DFT results

Within r2SCAN meta-GGA, PdCu4Ga (space group P-3m1) is found to have a calculated energy band gap of 0.00 eV.

Within HSE06 hybrid DFT, Fr4KLiGa2F12 (space group R-3m) is found to have a calculated energy band gap of 8.12 eV.

Within HSE06 hybrid DFT, C16H16Cl2N4O6 (space group P-1) is found to have a calculated energy band gap of 3.59 eV.

Within r2SCAN meta-GGA, Zr2PtAl2 (space group P4/mbm) is found to have a calculated energy band gap of 0.00 eV.

Within r2SCAN+rVV10, ReHCl6 (space group P-1) is found to have a calculated energy band gap of 0.35 eV.

Ag3VSe3S (space group R3m) was studied in HSE06 hybrid DFT, where its calculated energy band gap equals 1.55 eV.

Measurements on C16H24Cl4CuN2 (C2) find an optical gap of 2.53 eV (ligand-to-metal charge-transfer edge). C16H24Cl4CuN2 (space group C2) was studied in HSE06 hybrid DFT, where its calculated energy band gap equals 2.96 eV.

C16H15AgN4O3S (space group P-1) was studied in HSE06 hybrid DFT, where its calculated energy band gap equals 3.37 eV.

Within HSE06 hybrid DFT, Cs3Ho2TmTe6 (space group C2/m) (remark: 4f levels left out) is found to have a calculated energy band gap of 1.90 eV.

Y3Cu5Al6 (space group Pmmn) was studied in r2SCAN meta-GGA, where its calculated energy band gap equals 0.00 eV.

Within r2SCAN meta-GGA, FeCo3B4 (space group Pm) is found to have a calculated energy band gap of 0.00 eV.

RbCaInCl6 (space group P-31c) was studied in HSE06 hybrid DFT, where its calculated energy band gap equals 5.40 eV.

Ba2BiScTi2O9 (space group Cmmm) was studied in r2SCAN meta-GGA, where its calculated energy band gap equals 2.62 eV.

RbMnZrS3 (space group Cmcm) was studied in HSE06 hybrid DFT, where its calculated energy band gap equals 0.00 eV.

Within r2SCAN+U, Li2FePuO6 (space group R3) is found to have a calculated energy band gap of 1.33 eV.

Within HSE06 hybrid DFT, MgGaAlSe4 (space group I-4) is found to have a calculated energy band gap of 3.27 eV.

Within r2SCAN+U+rVV10, Ba2MnCl6 (space group P2_1/c) is found to have a calculated energy band gap of 4.35 eV.

Within HSE06 hybrid DFT, K3AgNi2Cl9 (space group P-3m1) is found to have a calculated energy band gap of 0.00 eV.

C30H24N4 (space group P-1) was studied in HSE06 hybrid DFT, where its calculated energy band gap equals 2.82 eV.

In the lab, Ba3V2O8 (R-3m) shows an optical gap of 4.0 eV (rhombohedral, fundamental absorption boundary, optical absorption). Ba3V2O8 (space group R-3m) was studied in HSE06 hybrid DFT, where its calculated energy band gap equals 5.38 eV.

Within r2SCAN meta-GGA, Ag5OF4 (space group I4/m) is found to have a calculated energy band gap of 0.00 eV.

In the lab, SnS2 (P63mc) shows a band gap of 2.22 eV (4-layer polytype, optical absorption). Within HSE06 hybrid DFT, 4H-SnS2 is found to have a calculated energy band gap of 2.15 eV.

SnGe2S6 (space group C2/c) was studied in HSE06 hybrid DFT, where its calculated energy band gap equals 2.81 eV.

Within r2SCAN+rVV10, Sn2Se3S (space group Pmn21) is found to have a calculated energy band gap of 0.83 eV.